We ran DFT-r2SCAN on ordered Zr0.5Ti0.5Si2 (Amm2, #38) and found that its volume is 15.5 Å³ per atom.

We ran optPBE-vdW on Zr2S (P6_3/mmc, #194) and found that its volume is 20.6 Å³ per atom.

When Ga2Al3CoNb3 (P-62m, #189) is calculated with DFT-HSE06, the volume is 15.4 Å³ per atom.

We ran DFT-r2SCAN on ordered Cs0.5RbK0.5AuBi (Pm, #6) and found that its volume is 39.9 Å³ per atom.

We ran r²SCAN+SOC on ordered MgHf0.5Zr1.5In3 (I4mm, #107) and found that its volume is 22.0 Å³ per atom.

We ran DFT-r2SCAN on β-TaNO (ε_biax = -0.8% in the (010) plane) and found that its volume is 10.6 Å³ per atom. Experimentally, unstrained TaNO (P21/c) has a volume of 10.66 Å³/atom (diffraction).

When Ag2YSi2 (I4/mmm, #139) is calculated with vdW-DF3-opt1, the volume is 18.1 Å³ per atom.

We ran DFT-r2SCAN on Sn2CuIrMg4 (P-6m2, #187) and found that its volume is 19.3 Å³ per atom.

When SnCd3S2Te2 (P3m1, #156) (under an applied pressure of 6 GPa) is calculated with DFT-HSE06, the volume is 28.3 Å³ per atom.

We ran DFT-r2SCAN on AgInGeTeS3 (P1) and found that its volume is 27.2 Å³ per atom.

We ran DFT-PBEsol on Ni3Co (R-3m, #166) (ε_biax = +2.4% in the (0001) plane) and found that its volume is 10.8 Å³ per atom.

When MgAg2Cu (I4/mmm) (+2.4% biaxial strain in the (110) plane) is calculated with EAM (force field), the volume is 17.5 Å³ per atom.

When Bi2O2Se (I4/mmm, #139) is calculated with DFT-r2SCAN, the volume is 18.7 Å³ per atom. Experimentally, it has a volume of 18.49 Å³/atom (diffraction).

We ran DFT (LDA) on Rh2BaP2 (I4/mmm, #139) and found that its volume is 18.8 Å³ per atom.

We ran r²SCANh on ordered In0.8Al0.2P0.8As0.2 (Imm2, #44) and found that its volume is 25.0 Å³ per atom.

When InZr7 (Fm-3m, #225) is calculated with MS-B86bl, the volume is 22.9 Å³ per atom.